Compound; Symmetry; System; Theory; Remark; Result; observed
CdCr2Se4 spinel; -; -; DFT (PBE); -; heat of formation -0.56 eV/atom; -
calcium germanide (Ca2Ge); Pnma; -; r2SCAN meta-GGA; -; volume 27.7 Å3/atom; Ca2Ge (P63mc): volume 31.39 Å³/atom (diffraction)
ferroelectric LiNbO3; -; -; vdW-DF2; -; "isotropic modulus of rigidity 58.3 GPa; aggregate Young's modulus 148 GPa; ν_iso 0.266; stiffness matrix element C11 186 GPa; stiffness matrix element C12 62.2 GPa; stiffness matrix element C13 60.6 GPa"; shear modulus 66.86 GPa (trigonal, single crystal, 298 K, Hill average of single-crystal constants, adiabatic, ultrasonic pulse), Young's modulus 170 GPa, Poisson's ratio 0.25, C11 203 GPa (single crystal, constant field), C12 55.6 GPa (single crystal, congruent composition), C13 75 GPa (single crystal, constant field)
Pb2O3; P21/c; -; BEEF-vdW; -; volume 16.6 Å3/atom; volume 15.28 Å³/atom (diffraction)
aluminum titanium nitride (AlTi4N3); P63/mmc; -; rVV10; without LO-TO splitting; maximum zone-center phonon frequency (no LO-TO splitting) 587 cm⁻¹; highest zone-centre phonon 592 cm⁻¹ (300 K, Raman scattering)
strontium tin selenide (Sr2SnSe5); P21212; on the r2SCAN+rVV10 structure; PBE0; -; calculated band gap 2.39 eV; -
C15 CaAl2; -; -; revPBE; -; volume 21.9 Å3/atom; volume 21.49 Å³/atom (diffraction)
rubidium copper chloride (Rb2CuCl4); Cmce; -; revTPSS; -; heat of formation -1.38 eV/atom; -
Ni3Sn4; C2/m; -; r2SCAN+rVV10; -; volume 17.5 Å3/atom; volume 17.86 Å³/atom (diffraction)
ceria (CeO2); -; -; r2SCAN meta-GGA; without LO-TO splitting; maximum zone-center phonon frequency (no LO-TO splitting) 435 cm⁻¹; highest zone-centre phonon 465 cm⁻¹ (fluorite)
Cu2MnAl Heusler alloy; Fm-3m; -; vdW-DF3-opt2; -; volume 12.8 Å3/atom; volume 13.17 Å³/atom (diffraction)
KF; Fm-3m; -; PBE0; -; volume 19.3 Å3/atom; volume 19.11 Å³/atom (diffraction)
zinc-blende AlAs; F-43m; -; OFR2; -; heat of formation -0.55 eV/atom; formation enthalpy -116.3 kJ/mol (298.15 K)
CdSnP2 chalcopyrite; -; -; HSE06 hybrid DFT; -; c-axis lattice parameter 11.566 Å; a = 5.9, c = 11.518 Å (chalcopyrite, 298 K)
La4FeSb2S10; Pbcm; -; HSE06 hybrid DFT; -; calculated min. direct gap 2.12 eV; -
magnesium bromide (MgBr2); P-3m1; -; BEEF-vdW; -; "lattice parameter a 3.914 Å; c-axis lattice parameter 6.631 Å"; a = 3.818, c = 6.202 Å (hexagonal)